Within PET-OMat-S (machine-learned potential), Ge$_{2}$BiIn$_{3}$S$_{8}$ (#21) is found to have an E$_{f}$ of -0.30 eV per atom.
Measurements on TaHfC2 (alloy, Fm-3m) find a Young's modulus of 549 GPa (95.7% dense). Within r²SCAN, TaHfC$_{2}$ (#123) is found to have a mean density of states in a window of roughly ±0.2 eV centred on E$_{F}$ of 0.251 states/eV per atom, a ⟨v$_{F}$⟩ of 8.508 10⁵ m/s, a G$_{VRH}$ of 215.8 GPa, an isotropic Young's modulus in the Voigt–Reuss–Hill (VRH) scheme of 519.5 GPa, an elastic stiffness coefficient c$_{11}$ of 565.4 GPa and an elastic stiffness coefficient c$_{12}$ of 174.7 GPa.
BYNO (#225) (+1.5% biaxial strain in the (001) plane, other dimensions held) was studied in r²SCAN, where its E$_{strained}$ − E$_{unstrained}$ equals 6.843 meV/atom and its mean in-plane normal stress in the tension-positive convention equals 5.044 GPa.
In$_{3}$NP$_{2}$ (#6) was studied in GGA-PBEsol (remark: doubtful: it includes the strain energy of another functional's geometry), where its E$_{f}$ equals -0.08 eV per atom.
Within DFT-LDA, Zn$_{2}$Be (#38) is found to have a mean atomic volume of 11.4 A^3/atom.
Within rev-vdW-DF2, W4S3Se5 (P3m1) (+1.5% uniaxial strain along [0001]) (remark: doubtful) is found to have a conduction-band effective mass of 0.44 m_e.
Within HSE06@PBE, InGa3P4 (Cm) is found to have a calculated lowest direct bandgap of 2.018 eV.
Experiment gives SnO (P4/nmm) a density of 6.25 g/cm³ (tetragonal, PbO (red) type) and a = 3.796 Å (litharge type (B10)). Within rVV10, α-stannous oxide is found to have a theoretical density of 5.977 g/cm3, a ⟨d$_{NN}$⟩ of 2.267 angstrom, a unit-cell parameter a of 3.890 angstrom, a lattice parameter c of 4.946 angstrom and a shortest Sn–X distance (X any atom) of 2.267 angstrom.
Y2GeSiO7 (Cm) (+1% biaxial strain in the (010) plane) was studied in GGA-PBE, where its unit-cell parameter a equals 7.054 angstrom, its cell parameter along the b axis equals 9.053 angstrom, its lattice parameter c equals 4.942 angstrom, its theoretical density equals 4.205 g/cm3, its ⟨d$_{NN}$⟩ equals 1.799 angstrom and its min. Ge–1NN distance equals 1.757 angstrom.
NbS2F (Amm2) was studied in r²SCAN, where its calculated lowest direct bandgap equals 0.196 eV.
A 2D sheet of Zn$_{2}$PBr was studied in HSE06@PBE, where its calculated VBM–CBM gap equals 1.25 eV.
ordered In$_{0.75}$Ga$_{0.25}$Te (#121) was studied in GGA-PBEsol, where its unit-cell parameter a equals 8.264 angstrom, its lattice parameter c equals 6.907 angstrom, its theoretical density equals 6.510 g/cm3 and its ⟨d$_{NN}$⟩ equals 2.881 angstrom.
Within SevenNet-0 (machine-learned potential), ordered W$_{0.5}$Mo$_{0.5}$N (#164) (-1% biaxial strain in the (11-20) plane) is found to have a mean atomic volume of 10.2 A^3/atom.
Hf$_{6}$CN$_{5}$ (#164) was studied in PET-MAD-S 1.6 (machine-learned potential), where its lowest q = 0 optical phonon frequency ν$_{opt}$ (minus sign if imaginary) equals 66.66 cm⁻¹.
In the lab, GaP (wurtzite, P63mc) shows a band gap of 2.13 eV (nanostructure, 4 K). wurtzite GaP (P63mc) (-1.5% biaxial strain in the (0001) plane) was studied in GW (G0W0 from PBE), where its calculated VBM–CBM gap equals 2.00 eV.
OsMoTa$_{2}$ (#225) (-1.5% biaxial strain in the (001) plane) was studied in GGA-PBE, where its theoretical density equals 16.70 g/cm3, its ⟨d$_{NN}$⟩ equals 2.756 angstrom, its min. Mo–1NN distance equals 2.756 angstrom, its maximum first-shell Mo–neighbour separation r$_{max}$ equals 2.756 angstrom and its lattice strain perpendicular to the (001) planes equals 0.989 %.
Cr$_{5}$W$_{2}$N$_{7}$ (#187) was studied in DFT-LDA, where its mean density of states in a window of roughly ±0.4 eV centred on E$_{F}$ equals 0.760 states/eV per atom.
In$_{2}$CuGeO$_{6}$ (#187) was studied in DFT-LDA, where its net spin moment equals 0.10 μB per atom.
Experiment gives unstrained CuGaSe2 (I-42d) a highest zone-centre phonon of 257 cm⁻¹ (polarised infrared reflectivity). Within PBEsol+D3(BJ), chalcopyrite copper gallium selenide (+0.5% uniaxial strain along [001]) (remark: without LO-TO splitting) is found to have a highest optical phonon frequency at Γ of 257 cm⁻¹.
Within MACE-MPA-0+D3(BJ) (machine-learned potential), Cu3NbO4 (P-43m) is found to have a mean atomic volume of 17.2 A^3/atom.
rhombohedral graphite (C) (R-3m) (+1.5% biaxial strain in the (0001) plane) was studied in vdW-DF-cx, where its E$_{strained}$ − E$_{unstrained}$ equals 14.37 meV/atom and its mean in-plane normal stress in the tension-positive convention equals 17.27 GPa.
Within GFN1-xTB (tight binding), C3Si2 (R3m) (-2% biaxial strain in the (11-20) plane) is found to have a mean atomic volume of 10.0 A^3/atom.
MnTiO4 (Cmmm) (+2.4% biaxial strain in the (100) plane) was studied in LAK, where its net spin moment equals 0.00 μB per atom.
Within GGA-PBEsol, Zn$_{2}$Mg$_{5}$O$_{7}$ (#12) is found to have a hole eff. mass (directional harmonic avg.) of 2.149 m_e.